{"formula": "Sr4Cd2As2Se3", "sg": "P63/mmc", "xc": "DFT-HSE06", "computed band gap [eV]": 1.67}
{"formula": "YSr2KTe4", "sg": "Cmmm", "xc": "r²SCANh", "computed band gap [eV]": 2.38}
{"formula": "La16OTe31", "sg": "Cm", "xc": "DFT-r2SCAN", "computed band gap [eV]": 0.09}
{"formula": "YTeBr", "sg": "Pnma", "xc": "DFT-HSE06", "computed band gap [eV]": 2.74}
{"formula": "Cu2O", "sg": "Fd-3m", "xc": "DFT-HSE06", "computed band gap [eV]": 2.65, "experiment": "Cu2O (cuprite, Pn-3m): band gap = 2.17 eV"}
{"formula": "GaCsS2-mC64", "xc": "DFT-HSE06", "computed band gap [eV]": 3.76}
{"formula": "Ga15CdAs15Po", "sg": "Cm", "xc": "r²SCANh", "computed band gap [eV]": 0.98}
{"formula": "ordered Hf0.75Zr0.25S2", "sg": "R-3m", "xc": "r²SCAN+rVV10", "computed band gap [eV]": 0.79}
{"formula": "TcPt15S16", "sg": "C2/m", "xc": "r²SCANh", "computed band gap [eV]": 0.49}
{"formula": "Li2HgBr4", "sg": "Fd-3m", "xc": "r²SCAN+rVV10", "computed band gap [eV]": 2.16}
{"formula": "PdSrO3", "sg": "Pnma", "xc": "DFT-r2SCAN", "computed band gap [eV]": 0.40}
{"formula": "monoclinic TaLaO4", "sg": "P21/c", "xc": "DD-r²SCANH with spin-orbit coupling", "computed band gap [eV]": 5.75}